DFT results

- Sc2Te3 [R-3], (11-20) surface, 10.6 Å film: HSEsol theoretical Eg^dir 1.253 eV
- (110)-oriented tetragonal CaYRh₂ surface [P4/mmm], 7.1-Å-thick slab: DFT-LDA WF 3.3 eV
- (110)-oriented orthorhombic AuSn surface [Pnma], 9.9-Å-thick slab: HSE06 hybrid DFT (remark: doubtful) DOS within ~0.2 eV of EF 0.318 states/eV per atom
- K2NiF4-type Sr₂RuO₄: HISS DOS within ~0.4 eV of EF 0.300 states/eV per atom
- orthorhombic Ti₃Nb₂VN₆ [Pmm2]: r²SCAN+D3(BJ)-ATM DOS within ~0.4 eV of EF 0.484 states/eV per atom
- cubic Mn₃Si [Fm-3m]: r2SCAN meta-GGA DOS within ~0.4 eV of EF 0.637 states/eV per atom, electron spin polarization in an energy window around EF -38.38 %, maximum local spin moment 1.695 Bohr magnetons; vs measured: ordered moment = 2 μB (Heusler type, for Mn, Mn I site, approximate)
- (001)-oriented orthorhombic inverse perovskite Sr₃SiO surface, 10.6-Å-thick slab: HSE06 hybrid DFT theoretical Eg^dir 0.457 eV; vs measured: Sr3SiO (Pnma): optical gap = 0.84 eV (from a Tauc plot for a direct gap, at room temperature, by diffuse reflectance, on a pressed powder)
- orthorhombic Sc₄P₂SbAsO₁₆ [Immm]: HSE06 hybrid DFT theoretical VBM–CBM gap 2.8 eV
- (010)-oriented monoclinic Ga₂PSb surface [C2/m], 3.7-Å-thick slab: r2SCAN meta-GGA (remark: doubtful) WF 4.9 eV
- Mo4S2Se5Te [Pm], neutral Te-on-Mo antisite (next to 1 S, 3 Se and 2 Te), 24-atom cell, from the pure elements: rVV10 E_f 4.7 eV
- (100)-oriented tetragonal Cd₂Hg₂ZnSe₅ surface [I-4m2], 4.2-Å-thick slab: HISS theoretical VBM–CBM gap 2.5 eV
- AuCoO2 [P63/mmc]: DFT (PBEsol) V/N 11 A^3/atom